First-principles data

Within MACE-MPA-0 (machine-learned potential), Gd6As2PSb3 (C2/m) (remark: without LO-TO splitting) is found to have a maximum zone-center phonon frequency (no LO-TO splitting) of 219 1/cm. Within r2SCAN, ordered RhCd0.5Zn1.5 (Cmmm, orthorhombic) (remark: without LO-TO splitting) is found to have a maximum zone-center phonon frequency (no LO-TO splitting) of 217 1/cm. Ca2HgZnS4 (R3m, rhombohedral) was studied in PET-MAD-S 1.6+D3(BJ) (machine-learned potential) (remark: without LO-TO splitting), where its maximum zone-center phonon frequency (no LO-TO splitting) equals 353 1/cm. In experiments on unstrained SnS2 (P-3m1), the highest zone-centre phonon is 339 cm⁻¹ (single crystal, room-temperature far-infrared reflectivity). 1T-SnS2 ((10-10) biaxial strain, ε = -1.6%) was studied in LDA (remark: without LO-TO splitting), where its maximum zone-center phonon frequency (no LO-TO splitting) equals 340 1/cm.